First-principles data

We ran DFT-LDA on L21 TiCu2Al and found that its D(E) averaged from about 0.2 eV below to about 0.2 eV above E_F is 0.405 states/eV per atom and its Fermi velocity averaged over the Fermi surface is 5.147 10⁵ m/s.

We ran r2SCAN-L on orthorhombic CaZn2Ge2 [Fmmm] and found that its D(E) averaged from about 0.4 eV below to about 0.4 eV above E_F is 0.254 states/eV per atom.

We ran SCAN on orthorhombic ZrSn2 [Fddd] and found that its E_form is -0.51 eV per atom.

When trigonal CoPdNi4 [P3m1] ([11-20] axis strained uniaxially by -1.2%) is calculated with EAM (force field) (remark: without LO-TO splitting), the top zone-centre optical mode is 306 cm⁻¹.

We ran HSE06 hybrid DFT on trigonal BaInAlGe2 [P3m1] and found that its atomic volume is 26.8 Å^3/atom.

We ran PET-OMat-S (machine-learned potential) on orthorhombic WMo2 [Fmmm] and found that its atomic volume is 15.9 Å^3/atom.

When Cs3TeO4F [P-43m] is calculated with WC, the calculated band-gap energy is 3.26 eV.

When wurtzite MgSe [P6_3mc] (+1% (0001) biaxial strain) is calculated with rMGGAC, the calculated band-gap energy is 4.07 eV. In the lab, unstrained MgSe (zinc blende, F-43m) shows a band gap of 4.05 eV (300 K).

We ran WC on orthorhombic AuPd [Pmma] (at the lattice parameters of AuAg) and found that its D(E) averaged from about 0.4 eV below to about 0.4 eV above E_F is 0.976 states/eV per atom.

When half-Heusler TiIrSb ([110] axis strained uniaxially by -1.2%) is calculated with r2SCAN meta-GGA, the ΔE vs. the undeformed cell is 1.729 meV atom⁻¹ and the stress along the uniaxial loading direction (positive for tension) is -2.297 GPa.

We ran GGA-PBEsol on rhombohedral MgAl2HfO6 [R3] and found that its calculated smallest direct gap is 5.125 eV.

We ran MACE-MPA-0 (machine-learned potential) on rhombohedral Ti2Ag2C [R-3m] and found that its lowest zone-centre optic mode frequency (negative when imaginary) is 60.19 cm⁻¹.

We ran PET-OMat-S (machine-learned potential) on tetragonal Al6PAs3Sb2 [P-4m2] and found that its arithmetic mean of the Voigt and Reuss shear moduli is 34.97 GPa, its E_Hill is 88.23 GPa, its elastic stiffness constant C11 is 115.6 GPa, its elastic stiffness constant C12 is 24.40 GPa, its elastic stiffness constant C13 is 45.75 GPa and its elastic stiffness constant C33 is 92.35 GPa.

We ran GGA-PBEsol on tetragonal AgLaSn [I4/mmm] and found that its E_form is -0.52 eV per atom.

We ran HSE06 hybrid DFT on hexagonal BaHSI [P6_3mc] (remark: without LO-TO splitting) and found that its top zone-centre optical mode is 2718 cm⁻¹.

We ran PET-OMat-S (machine-learned potential) on tetragonal GeO2 [I4_1/amd] and found that its atomic volume is 10.8 Å^3/atom. As measured, GeO2 (P42/mnm) has a volume of 9.26 Å³/atom (diffraction).